Calculated properties

[PBEsol] monoclinic NbPd2CoSi4 (space group Pm): V/N = 13.8 Å3/atom
[r2SCAN] monoclinic ThZrTiO6 (space group Cm), uniaxial strain ∥ [100]: +1.6%: orientationally averaged effective hole mass (harmonic average) = 1.539 m0, elastic strain energy = 1.784 meV atom⁻¹, longitudinal stress in uniaxial tension (+) or compression (−) = 2.583 GPa
[PBEsol+SOC] tetragonal FeRhAl2 (space group P4/mmm), at the lattice parameters of FeCoAl2: N(E) within ~0.2 eV of E_F = 0.643 states/eV per atom, highest spin magnetic moment among all atomic sites = 0.310 μ_B, largest single-atom μ_orb (magnitude) = 0.019 μ_B
[r2SCAN] tetragonal NiAl4 (space group I4/m), biaxially strained by -2.4% in the (001) plane: out-of-plane strain ε_⊥ for the (001) orientation = 1.885 %
[v2-sregTM] tetragonal V2NbGa2 (space group P4/mbm), uniaxial strain ∥ [110]: -0.8%: N(E) within ~0.2 eV of E_F = 0.500 states/eV per atom
[r2SCAN] Sc2CoAl4Ge2 (space group I4/mmm), -2.4% biaxial strain in the (100) plane: computed energy band gap = 0.00 eV
[PBEsol] tetragonal SrCaAg2F8 (space group I422): V/N = 14.5 Å3/atom
[SevenNet-0 (machine-learned potential)] tetragonal SrSnO3, +3% biaxial strain parallel to (001), zero out-of-plane strain: elastic strain energy = 22.18 meV atom⁻¹, half-trace of the in-plane stress tensor (compression negative) = 8.121 GPa
[BEEF-vdW] bcc Nb, uniaxial strain ∥ [001]: -3%: N(E) within ~0.2 eV of E_F = 1.596 states/eV per atom, mean carrier speed at the Fermi energy = 5.249 10⁵ m/s, elastic strain energy = 7.700 meV atom⁻¹, longitudinal stress in uniaxial tension (+) or compression (−) = -4.057 GPa
[r²SCAN0] α-O (space group C2/m): computed energy band gap = 5.71 eV
[r2SCAN] tetragonal Hf4Ru5Zn (space group P4/mmm), P = 15 GPa: N(E) within ~0.2 eV of E_F = 0.305 states/eV per atom
[r2SCAN] trigonal Cd3Hg2Zn3S8 (space group P3m1), uniaxial strain ∥ [0001]: -1.5%: orientationally averaged effective hole mass (harmonic average) = 0.378 m0, elastic strain energy = 1.536 meV atom⁻¹, longitudinal stress in uniaxial tension (+) or compression (−) = -1.293 GPa
[r2SCAN] orthorhombic Al2OTe2 (space group Imm2): effective mass of electrons = 0.40 m0
[r2SCAN] Rb2H4AsPO8 (space group C2): effective mass of electrons = 0.59 m0
[HSE06] tetragonal CuGaSnSe4 (space group I-4), biaxially strained by -1% in the (001) plane: computed energy band gap = 1.57 eV; vs expt.: unstrained CuGaSnSe4 (tetragonal): band gap 1.42 eV
[PBEsol] rhombohedral Pb2SnCdTe4 (space group R3m), R3m atomic arrangement with 20% mixed pairs: energy relative to the ordered R-3m structure = 1.644 meV atom⁻¹
[r2SCAN] ZrNiGa (space group P63/mmc): computed energy band gap = 0.00 eV
[HSE06] trigonal MgCdBe2Se4 (space group P3m1): computed energy band gap = 2.57 eV
[r²SCAN+D3(BJ)] orthorhombic SiP (space group Cmc21): orientationally averaged effective hole mass (harmonic average) = 0.785 m0
[MACE-MPA-0 (machine-learned potential)] cubic CsPbCl3 (space group Pm-3m), biaxially strained by -2% in the (001) plane: V/N = 36.9 Å3/atom; vs expt.: unstrained CsPbCl3 (Pm-3m): volume 35.22 Å³/atom (diffraction)
[PBEsol] Tb3ZrP4 (space group Cmmm): N(E) within ~0.2 eV of E_F = 3.075 states/eV per atom, near-E_F spin polarization = -93.86 %, highest spin magnetic moment among all atomic sites = 5.919 μ_B
[PBEsol] monoclinic CuSnGeO5 (space group C2/c): total magnetic moment per atom = 0.12 μB/atom
[PET-MAD-S 1.6 (machine-learned potential)] tetragonal Cd4SSeTe2 (space group I-42m): bulk modulus K = 44 GPa
[PBEsol] orthorhombic Fe5CoPd3Pt (space group Pmm2): total magnetic moment per atom = 1.71 μB/atom
[PBEsol] trigonal Ba3SrFe2Se9 (space group P3m1) (remark: not the ground state): total magnetic moment per atom = 0.00 μB/atom
[r2SCAN] monoclinic Ba3Zn2Pb2Ge2 (space group Cm): formation energy from the elements = -0.57 eV atom⁻¹
[vdW-DF] monoclinic Sr2VNbO6 (space group C2/m), moments aligned ferromagnetically: total magnetic moment per atom = 0.20 μB/atom
[r²SCAN+D3(BJ)] 1T-TaS2 (space group P-3m1), uniaxial strain ∥ [11-20]: -2.25%: unit-cell edge length a = 3.360 Å, c lattice constant = 5.944 Å, crystal density = 7.105 g/cm³, average nearest-neighbour interatomic distance = 2.456 Å, shortest S–neighbor distance in the first coordination shell = 2.456 Å, longest S bond length in the first coordination shell = 2.467 Å; vs expt.: unstrained TaS2 (1T, P-3m1): a = 3.35, c = 5.9 Å; unstrained TaS2 (1s, P-3m1): density 7.16 g/cm³ (x-ray)
[r2SCAN] hexagonal HoFe3Zn2 (space group P6/mmm): elastic stiffness coefficient c13 = 53.69 GPa, elastic stiffness coefficient c33 = 207.1 GPa, elastic stiffness coefficient c44 = 51.09 GPa, highest spin magnetic moment among all atomic sites = 3.697 μ_B, ν (Hill average) = 0.289, polycrystalline longitudinal sound velocity = 4.547 km s⁻¹
[PET-OMat-S+D3(BJ) (machine-learned potential)] trigonal Al5InSb2As4 (space group P3m1): G_Hill = 30.91 GPa, modulus of elasticity (Hill average) = 79.38 GPa, elastic stiffness coefficient c11 = 107.1 GPa, elastic stiffness coefficient c12 = 39.03 GPa, elastic stiffness coefficient c13 = 34.70 GPa, elastic stiffness coefficient c33 = 120.3 GPa
[PBEsol] marcasite-type RuN2: N(E) within ~0.2 eV of E_F = 0.409 states/eV per atom
[r²SCAN+rVV10] orthorhombic TiSnTe4 (space group Cmc2_1): V/N = 30.4 Å3/atom